Calculated properties

Compound & Space group & observed & Method & Remark & Normalized volume derivative of the magnetic moment, (V/M)(dM/dV) & B [GPa] \\
\hline
Cu2Cr3GeS8 & R-3m & - & DFT (r2SCAN) & - & 0.58 & 95.9 \\
Ce3B2N4 & Immm & - & DFT (r2SCAN) & - & 5.62 & 134 \\
Sr2LaMn2O7 & I4/mmm & - & r2SCAN+U & - & 0.34 & 153 \\
CsV5Se8 & C2/m & - & DFT (r2SCAN) & - & 0.27 & 52.4 \\
WTeS & F-43m & - & DFT (r2SCAN) & - & 2.11 & 67.5 \\
TiMn12 & P-4m2 & - & DFT (r2SCAN) & - & 0.84 & 67.6 \\
Y4PtS2 & Cmcm & - & DFT (r2SCAN) & - & 1.80 & 81.9 \\
Cu3O4 & P2_1/c & - & DFT (r2SCAN) & - & -2.82 & 85.5 \\
Fe2Ge & P-3m1 & - & DFT (r2SCAN) & - & 0.96 & 141 \\
CaScAs & I4/mmm & - & DFT (r2SCAN) & - & 0.27 & 59.6 \\
La2ScNi9 & R-3m & - & DFT (r2SCAN) & - & 2.98 & 129 \\
Ni7Pt2Cu & P-1 & - & DFT (r2SCAN) & - & 1.00 & 197 \\
LaFeNi3Cu & P-6m2 & - & DFT (r2SCAN) & - & 0.82 & 128 \\
Ag3MnCr2Se6 & C2/m & - & DFT (r2SCAN) & - & 0.44 & 74.0 \\
Ag3MnCr8S16 & R3m & - & DFT (r2SCAN) & - & 0.54 & 87.6 \\
Ti5CoSn3 & P6_3/mcm & - & DFT (r2SCAN) & - & 1.89 & 121 \\
CrV3S6 & P-1 & - & DFT (r2SCAN) & - & 0.68 & 68.9 \\
HoCo4B4 & P4_2/nmc & - & DFT (r2SCAN) & 4f moments left out & 2.47 & 238 \\
Sc5CrRu6 & Immm & - & DFT (r2SCAN) & - & 3.51 & 158 \\
B2 TiCo & Pm-3m & bulk modulus = 154 GPa & DFT (r2SCAN) & - & 2.09 & 161 \\
BaYMn4P4 & P4/mmm & - & DFT (r2SCAN) & - & 0.82 & 58.3 \\
FeRh6Ga5 & Cmmm & - & DFT (r2SCAN) & - & 0.41 & 214 \\
SrYMg2Ni8 & R3m & - & DFT (r2SCAN) & - & 1.64 & 116 \\
Y4ZnN3 & P6_3/mmc & - & DFT (r2SCAN) & - & -1.22 & 110 \\